Computed values

Task: estimate the r2SCAN+SOC result for Sc substituting for Hf in HfRu3C [Pm-3m] (1 in 8).
Answer: electronic DOS in a window of about ±0.4 eV centered on the Fermi energy 0.305 states/eV per atom

Task: estimate the r2SCAN+rVV10 result for Ca$_{4}$MnHgO$_{6}$ [C2/m, No. 12].
Answer: theoretical E$_{g}$ 0.42 eV

Q: What does PET-OMat-S (machine-learned potential) give for the point defect P$_\text{As}^{×}$ (site 1 of 2) in Ga$_{4}$P$_{3}$As [R3m, No. 160] (48-atom cell, from the pure elements)?
A: The formation enthalpy is -0.25 eV.

Q: What does DFT (r2SCAN) give for the point defect Zn$_\text{Au}$ in AuF$_{2}$ [Cmce, No. 64] (1 in 8)?
A: The electronic DOS in a window of about ±0.4 eV centered on the Fermi energy is 0.337 states/eV per atom.

Q: What does HSEsol give for Rb$_{2}$CaCl$_{2}$I$_{2}$(100) [I4/mmm, No. 139] (13.3 Å film)?
A: The theoretical E$_{g}$ (direct) is 4.626 eV.

Q: What does LDA (VWN) give for ZrTiWTe$_{6}$ [P312, No. 149]?
A: The theoretical E$_{g}$ is 0.00 eV.

Q: What does hybrid DFT (HSE06) give for SrSn$_{2}$Te$_{3}$(11-20) [P-3m1, No. 164] (4.5 Å film)?
A: The theoretical E$_{g}$ is 2.30 eV.

Q: What does DFT (r2SCAN) give for HfZrTi$_{2}$N$_{4}$(110) [P4mm, No. 99] (11.0 Å film)?
A: The electronic DOS in a window of about ±0.2 eV centered on the Fermi energy is 0.363 states/eV per atom.

Task: estimate the DFT (PBEsol) result for MoAl$_{4}$(100) [I4/m, No. 87] (6.5 Å film).
Answer: work function Φ 4.58 eV

Task: estimate the hybrid DFT (HSE06) result for CdHgZn$_{2}$Te$_{4}$(010) [Cm, No. 8] (6.6 Å film).
Answer: conduction band minimum below the vacuum level 3.39 eV

Q: What does hybrid DFT (HSE06) give for the (101) surface of VW [P4/nmm] (8.2 Å film)?
A: The work function Φ is 4.26 eV.

Q: What does hybrid DFT (HSE06) give for the (100) surface of NbW2Mo4 [I4mm] (6.3 Å film)?
A: The theoretical E$_{g}$ is 0.00 eV.

Task: estimate the hybrid DFT (HSE06) result for the point defect Ta$_\text{Ge}$ in chalcopyrite CdGeP$_{2}$ [I-42d, No. 122] (1 in 8).
Answer: theoretical largest gap near E$_{F}$ 0.686 eV, theoretical gap between the highest occupied and lowest unoccupied levels 0.686 eV, net spin magnetic moment per cell 1 μ_B and largest atomic spin magnetic moment 0.486 μ_B
Measurements on undoped CdGeP2 (I-42d) find a band gap of 1.7 eV (single crystal, absorption edge and electroreflectance).

Q: What does HISS give for Ta$_{8}$Cr(110) [I4/mmm, No. 139] (20.6 Å film) (remark: doubtful: it includes the strain energy of another functional's geometry)?
A: The surface energy per unit area is 2.69 J/m².

Q: What does PET-MAD-S 1.6 (machine-learned potential) give for Fr2TaCl6 [Fm-3m]?
A: The volume is 30.9 Å3/atom.

Task: estimate the hybrid DFT (HSE06) result for Ga$_{2}$SiS(110) [I-42d, No. 122] (11.7 Å film).
Answer: conduction band minimum below the vacuum level 3.92 eV

Q: What does DFT (PBEsol) give for the point defect Va$_\text{Sb}^{×}$ (site 2 of 4) in InGa$_{3}$Sb$_{4}$ [Pm, No. 6] (32-atom cell, from the pure elements) (remark: doubtful)?
A: The formation enthalpy is 2.17 eV.

Q: What does PET-MAD-S 1.6 (machine-learned potential) give for W$_{2}$Mo$_{3}$N$_{5}$ [P-6m2, No. 187]?
A: The c$_{44}$ is 73.58 GPa and the Poisson's ratio (Hill) is 0.335.

Task: estimate the HISS result for Ag$_{2}$Cu$_{3}$ [P4/mmm, No. 123].
Answer: theoretical E$_{g}$ 0.00 eV

Q: What does DFT (PBEsol) give for the point defect N$_\text{O}$ (site 2 of 4) in JBW-type SiO$_{2}$ (1 in 24)?
A: The theoretical largest gap near E$_{F}$ is 4.134 eV and the theoretical gap between the highest occupied and lowest unoccupied levels is 0.587 eV.
Measurements on undoped SiO2 (phase not stated) find a band gap of 9.0 eV (indirect).

Q: What does hybrid DFT (HSE06) give for the point defect Ge$_\text{Sn}$ (next to 2 Bi, 6 Sc and 4 Sn) in Sc$_{2}$Sn$_{3}$Bi [I4$_{1}$/amd, No. 141] (1 in 12)?
A: The energy of substitution is 0.10 eV.

Q: What does PBEsol+D3(BJ) give for Cd$_{4}$SeTe$_{3}$ [Cm, No. 8]?
A: The theoretical E$_{g}$ is 0.41 eV.

Q: What does DFT (r2SCAN) give for Y$_{4}$Mg$_{6}$Si$_{3}$Ge [P1, No. 1]?
A: The density ρ is 3.516 g/cm^3, the mean distance to the closest neighbouring atom is 2.724 Å, the lattice parameter along the a axis is 5.680 Å, the unit-cell parameter b is 8.203 Å, the c-axis lattice parameter is 8.205 Å and the average nearest-neighbor distance for silicon atoms is 2.425 Å.

Task: estimate the PET-OMAD-S (machine-learned potential) result for a neutral Pt-on-Pd antisite in CaPt3PdB [P6/mmm] (36-atom cell, from the pure elements).
Answer: formation enthalpy 0.06 eV